First-principles data

## calcium metastannate (No. 148)
rev-vdW-DF2 results
V/N: 13.8 Å³ per atom
experiment: volume 13.29 Å³/atom (diffraction)